## CuV6O15 (P1)
r2SCAN+U results
magnetic moment: 0.05 μ_B/atom

## Nb3V3Sb2 (Pmm2)
r²SCAN results
Bader volume averaged over Nb sites: 16.3 Å³
Bader volume averaged over V sites: 13.0 Å³
Bader volume averaged over Sb sites: 23.1 Å³

## Ca2IrCu3Sn4 (P-4m2)
r²SCAN results
ωp: 4.98 eV
Fermi velocity vF (rms): 6.58 ×10⁵ m/s
ρ0λ product: 14.0 ×10⁻¹⁶ Ω m²
min. plasma freq.: 2.89 eV
ωp,max: 5.75 eV
resistivity scaling figure of merit ρλ for the best axis: 10.7 ×10⁻¹⁶ Ω m²

## C9H6Br3F6N3O4S2 (P-1)
r2SCAN+rVV10 results
closest C–H contact distance: 1.07 Å
NN C–C separation: 1.20 Å
closest C–F contact distance: 1.33 Å
closest C–N contact distance: 1.34 Å
closest O–S contact distance: 1.44 Å
closest N–S contact distance: 1.59 Å

## LaGa3 (P63/mmc)
r²SCAN results
NN Ga–Ga separation: 2.74 Å
closest La–Ga contact distance: 3.19 Å

## FrLiAt2 (P4/nmm)
r2SCAN+rVV10 results
Fr-site Vzz: 3.40 ×10²¹ V/m²
(Vxx − Vyy)/Vzz at the Fr site: 0.00
Li-site Vzz: -0.02 ×10²¹ V/m²
(Vxx − Vyy)/Vzz at the Li site: 0.00
magnitude of the Li quadrupole coupling constant: 0.019 MHz
highest Li NQR frequency: 0.009 MHz

## FeRuRh2Ir4 (P4/mmm)
r²SCAN results
formation energy from the elements: -0.03 eV per atom

## YIrIn4Ga (P4/mmm)
r²SCAN results
bandwidth of hyperbolic dispersion: 0.00 eV
average interband contribution to Im(ε) in the 800–2500 nm range: 35

## Cu2Fe3Sn(PO4)6 (P1)
HSE06 results
largest absolute integrated magnetization in any Fe atomic sphere: 4.04 Bohr magnetons
largest absolute integrated magnetization in any Cu atomic sphere: 0.92 Bohr magnetons
largest absolute integrated magnetization in any O atomic sphere: 0.12 Bohr magnetons

## Na2AgPbCl8 (P-1)
HSE06 results
calculated minimum direct band gap: 1.69 eV
calculated SOC-corrected band gap: 1.65 eV

## YbCdGe (P-62m)
r²SCAN results
n(Ge 4s) per atom summed over filled states: 1.4
band center ε_4s − EF of occupied Ge states: -8.94 eV
n(Ge 4p) per atom summed over filled states: 3.4
band center ε_4p − EF of occupied Ge states: -2.78 eV

## TlNpCl5 (C2/c)
HSE06 results
calculated electronic band gap: 3.09 eV

## La2RhPdAu (P21/m)
r²SCAN results
Bader volume averaged over La sites: 22.4 Å³
Bader volume averaged over Rh sites: 23.0 Å³
Bader volume averaged over Pd sites: 24.3 Å³
Bader volume averaged over Au sites: 30.6 Å³

## MgAl2Si6O16 (P1)
r²SCAN results
n(Al 3p) per atom summed over filled states: 0.7
occupied Al 3p band center relative to the valence band maximum: -3.36 eV
n(Si 3p) per atom summed over filled states: 0.9
occupied Si 3p band center relative to the valence band maximum: -4.57 eV
n(O 2p) per atom summed over filled states: 5.2
occupied O 2p band center relative to the valence band maximum: -2.75 eV

## Li2MnI5 (Cm)
r2SCAN+U+rVV10 results
E(VB) − E(VB−1) in the spin channel of the valence-band maximum: 0.06 eV

## Na2CuSe2 (Cmc21)
r²SCAN results
ε2^inter(3 eV): 0.49
ε2^inter(5 eV): 4.5

## CaMgZn (P-62m)
r²SCAN results
remark: metallic, and in good metals electrons carry most of the heat
ratio of bulk modulus to shear modulus: 2.15
longitudinal speed of sound: 4.59 km s⁻¹
transverse sound velocity: 2.46 km s⁻¹
vm: 2.75 km s⁻¹
Debye temperature: 282 K
amorphous limit of the lattice thermal conductivity: 0.63 W/(m K)

## Hf2WPd (P4/mmm)
r²SCAN results
resistivity × MFP, worst axis: 17.4 ×10⁻¹⁶ Ω m²

## Ba3ZrS5 (I4/mcm)
r2SCAN+rVV10 results
n(Ba 5p) per atom summed over filled states: 6.0
occupied Ba 5p band center relative to the valence band maximum: -12.54 eV
n(Zr 4d) per atom summed over filled states: 2.8
n(S 3p) per atom summed over filled states: 5.1
occupied S 3p band center relative to the valence band maximum: -2.13 eV

## Sr2Ni3IrSb4 (P-4m2)
r²SCAN results
n(Sb 5p) per atom summed over filled states: 3.8
band center ε_5p − EF of occupied Sb states: -3.73 eV

## AgIn3Sb2Te2 (P-4m2)
HSE06 with spin–orbit coupling results
maximum hole effective mass over all directions: 0.43 mₑ
hole DOS mass mdh: 0.33 mₑ
VB effective density of states at room temperature: 4.8e+18 cm⁻³

## Dy2Be2GeO7 (P-421m)
r²SCAN results
Bader volume averaged over Dy sites: 13.3 Å³
Bader volume averaged over Be sites: 1.3 Å³
Bader volume averaged over Ge sites: 7.0 Å³
Bader volume averaged over O sites: 13.4 Å³

## La2Ir5B4 (Fmmm)
r²SCAN results
real part of the dielectric function at 633 nm: 9.0
imaginary part of the dielectric function at 633 nm: 24

## Rb3Li2ZnF9 (P-3m1)
r²SCAN results
Bader volume averaged over Rb sites: 22.3 Å³
Bader volume averaged over Li sites: 3.3 Å³
Bader volume averaged over Zn sites: 6.9 Å³
Bader volume averaged over F sites: 14.6 Å³

## K5V3F14 (Cccm)
r2SCAN+U results
ratio of bulk modulus to shear modulus: 1.78
longitudinal speed of sound: 4.49 km s⁻¹
transverse sound velocity: 2.54 km s⁻¹
vm: 2.83 km s⁻¹
Debye temperature: 339 K
amorphous limit of the lattice thermal conductivity: 0.86 W/(m K)

## NaAcPdO3 (Immm)
r2SCAN with spin–orbit coupling results
valence-band spin splitting: 0.00 meV
valence-band spin-splitting constant: 0.00 eV Å
conduction-electron spin splitting: 0.00 meV
CB spin-splitting coefficient α: 0.00 eV Å

## ordered Zn3In0.25Ga1.75 (R-3m)
r²SCAN results
DOS at the Fermi level: 0.31 per eV per atom

## Ba3MgPtO6 (R-3c)
r²SCAN results
band-gap shift per unit pressure: 18.8 meV/GPa
calculated band gap volume deformation potential: -2.05 eV
calculated logarithmic volume derivative of the minimum direct bandgap: -1.89 eV
bulk modulus under hydrostatic loading: 109 GPa

## Sr3Fe2O5Br2 (I4/mmm)
r2SCAN+U+rVV10 results
largest sphere-integrated spin magnetisation: 3.75 Bohr magnetons
observed: ordered moment = 4.08 μB (for Fe, 4 K, neutron powder diffraction)

## manganese hexafluorozirconate (C2/m)
r2SCAN+U+rVV10 results
n(Mn 3d) per atom summed over filled states: 5.1
occupied Mn 3d band center relative to the valence band maximum: -1.71 eV
n(Zr 4d) per atom summed over filled states: 1.5
occupied Zr 4d band center relative to the valence band maximum: -5.29 eV
n(F 2p) per atom summed over filled states: 5.6
occupied F 2p band center relative to the valence band maximum: -4.23 eV

## NiRuIr (Imm2)
r²SCAN results
real part of the dielectric function at 633 nm: -28
imaginary part of the dielectric function at 633 nm: 48

## CoCu (P3m1)
r²SCAN results
mean Bader charge on cobalt atoms: 0.02 e
mean Bader charge on copper atoms: -0.02 e